Na2ZnGe2Se6 (I4/mcm): calculated and measured properties

Density. Calculations give 4.32 g/cm³ with r²SCAN+rVV10. Measurements give 4.303 g/cm³ (tetragonal, X-ray density).

Lattice constant c. Calculations give 18.56 Å with revPBE+D3, 18.95 Å with HSE06 hybrid DFT, 18.68 Å with OFR2, 19.05 Å with DFT (PBE), 18.77 Å with MS2, 18.87 Å with rev-vdW-DF2, 18.38 Å with DFT-LDA, 18.87 Å with r2SCAN meta-GGA, 19.19 Å with BEEF-vdW, 18.98 Å with optB88-vdW, 19.16 Å with LAK, 18.62 Å with DFT (PBEsol), 18.68 Å with PBE+D3 and 18.93 Å with PBE0. In the lab it is 18.734 Å (293 K, diffraction).

Volume. Calculations give 26.16 Å³/atom with SCAN, 27.54 Å³/atom with DFT (PBE), 26.61 Å³/atom with AM05, 26.51 Å³/atom with r2SCAN meta-GGA, 25.61 Å³/atom with HSEsol, 23.91 Å³/atom with DFT-LDA, 24.19 Å³/atom with HSE06+D3, 24.16 Å³/atom with revPBE+D3, 27.05 Å³/atom with HSE06 hybrid DFT, 29.1 Å³/atom with B3LYP, 26.48 Å³/atom with r²SCANh, 27.78 Å³/atom with BEEF-vdW, 25.31 Å³/atom with DFT (PBEsol) and 26.97 Å³/atom with PBE0. Measurements give 25.62 Å³/atom (293 K, diffraction).